Formula & Symmetry & System & Method & Remark & V/N [A^3/atom] & experiment \\
\hline
WN2 (tungsten dinitride) & P-6m2 & +2% [1-100] uniaxial strain & PBEsol & - & 9.5 & unstrained WN2 (R-3m): volume = 13.18 Å³/atom (diffraction) \\
6H-SiC & P63mc & -1.2% biaxial strain in the (11-20) plane & PBEsol & - & 10.2 & unstrained SiC (6-layer polytype, P63mc): volume = 10.36 Å³/atom (diffraction) \\
WAl4 & Cm & - & PET-OMAD-S (machine-learned potential) & - & 15.8 & - \\
LiAs & P4/mmm & - & WC & - & 16.0 & LiAs (P21/c): volume = 18.01 Å³/atom (diffraction) \\
Ta4TiN5 & P-6m2 & - & PBEsol & - & 10.4 & - \\
In (indium) & Pm-3m & - & LDA & - & 26.5 & In (I4/mmm): volume = 25.49 Å³/atom (diffraction) \\
YCl3 (yttrium(III) chloride) & P63/m & under an applied pressure of 1 GPa & r2SCAN & - & 23.4 & YCl3 (C2/m) at ambient pressure: volume = 31.05 Å³/atom (diffraction) \\
AgInSeS & I212121 & -1% biaxial strain parallel to (010) & PBE & - & 26.8 & - \\
Cd2ZnSeTe2 & P3m1 & - & Stillinger-Weber (force field) & - & 30.0 & - \\
Sr2BiNbO6 & Pmm2 & - & PBEsol & - & 16.6 & - \\
Pb3N2P2 & Pm & - & PBE & - & 23.5 & - \\
NdAu2Si2 & I4/mmm & - & MACE-MPA-0 (machine-learned potential) & not the ground state & 19.5 & volume = 18.63 Å³/atom (diffraction) \\
GeO2 (germanium oxide) & I41/amd & - & PBE & - & 10.7 & GeO2 (P42/mnm): volume = 9.26 Å³/atom (diffraction) \\
VWN & Cm & - & PET-MAD-S 1.6 (machine-learned potential) & - & 11.2 & - \\
ordered Hf0.75Zr0.25S2 & P-42m & - & PBE & - & 20.5 & - \\
Pt3TeSSe4 & Cm & - & PBEsol & - & 20.2 & - \\
Ag6SbBi & P-6m2 & - & PBE & - & 22.5 & - \\
Li2TaNbO6 & R3 & -2% biaxial strain in the (0001) plane & SevenNet-l3i5 (machine-learned potential) & - & 10.7 & - \\
HgZnBiBr & P3m1 & - & PBE & - & 35.5 & - \\
B2NP & P3m1 & - & r2SCAN+D3(BJ) & - & 11.0 & - \\
bütschliite K2CaC2O6 & - & -1% biaxial strain parallel to (10-10) & LDA & - & 12.7 & unstrained K2CaC2O6 (R-3m): volume = 13.80 Å³/atom (diffraction) \\
PbB2GeO6 & R-3 & -3% biaxial strain in the (0001) plane & PBEsol & - & 10.8 & - \\
Zr3Si3N8 & R3 & - & MACE-MPA-0 (machine-learned potential) & - & 11.9 & - \\
rutile TiO2 & P42/mnm & +2% uniaxial strain along [100] & GFN1-xTB (tight binding) & - & 9.3 & unstrained TiO2 (P42/mnm): volume = 10.41 Å³/atom (diffraction) \\